Calculations on an O<sub>F</sub> center (site 3 of 3) in monoclinic CaF<sub>5</sub>V [C2/c, no. 15] (1-in-20 replacement) with PBEsol yield a theoretical gap between filled and empty levels of 0.000 eV.
With PBEsol, we obtain for a neutral Eu<sub>Pt</sub> center in cubic EuPtSi [P2<sub>1</sub>3, no. 198] (supercell of 24 atoms) a density of states within about 0.4 eV of the Fermi level of 2.198 states/eV per atom, a spin polarisation near the Fermi level of 82.69 %, a net spin moment of the cell of 62.84 μB and a largest spin moment on one atom of 6.796 μB.
With r²SCAN, we obtain for the (10-10) surface of Cu2FeAlO4 [P-3m1] (9.8 Å film) an electron affinity of 4.72 eV.
With r²SCAN, we obtain for Pt5Cu7 [C2/m] a lattice constant a of 8.838 Å, a lattice constant b of 8.136 Å, a lattice constant c of 4.508 Å, a density of 14.83 g/cm³, a mean distance to the nearest neighbour of 2.602 Å and a β of the conventional cell of 101.1 °.
With HISS, we obtain for the (110) surface of Heusler YCu2In [Fm-3m] (6.9 Å film) a theoretical band gap of 0.00 eV.
With r2SCAN+rVV10, we obtain for a Pt<sub>Pd</sub> center in rhombohedral CaGa<sub>4</sub>NiPd<sub>2</sub> [R-3m, no. 166] (1-in-8 replacement) a density of states within about 0.4 eV of the Fermi level of 0.370 states/eV per atom.
With PBEsol, we obtain for the (11-20) rhombohedral Se<sub>2</sub>Y<sub>3</sub> surface [R-3m, no. 166] (film thickness 5.8 Å) a density of states within about 0.2 eV of the Fermi level of 1.044 states/eV per atom.
Calculations on monoclinic MgO<sub>6</sub>V<sub>2</sub> [C2/m, no. 12] with PBEsol yield a lattice constant b of 3.463 Å. When it is measured, a = 9.28, b = 3.501, c = 6.731 Å (powder, X-ray diffraction, on the paper's own axes).
Calculations on rhombohedral BCl<sub>2</sub>CsO<sub>3</sub>Zn<sub>2</sub> [R32, no. 155] with SevenNet-l3i5 (machine-learned potential) yield an elastic constant C44 of 5.92 GPa, a Poisson's ratio (Hill average) of 0.295, a longitudinal speed of sound in a polycrystal of 3.578 km/s, a transverse speed of sound in a polycrystal of 1.928 km/s and an elastic Debye temperature of 221.4 K.
Calculations on the (001) A15 Fe surface (film thickness 11.6 Å) with HSE06 yield a density of states within about 0.2 eV of the Fermi level of 0.363 states/eV per atom, a spin polarisation near the Fermi level of -41.71 % and a largest spin moment on one atom of 3.193 μB.
Calculations on trigonal BeTe<sub>2</sub>Zn [P3m1, no. 156] with HSE06 yield a mean electron effective mass of 0.36 electron masses.
Calculations on a Si<sub>Al</sub> center (next to 6 Al, 3 Co, 4 Ir and 1 Pt) in triclinic Al<sub>5</sub>Co<sub>2</sub>Ir<sub>2</sub>Pt [P-1, no. 2] (1-in-15 replacement) with r2SCAN+SOC yield a density of states within about 0.4 eV of the Fermi level of 0.325 states/eV per atom.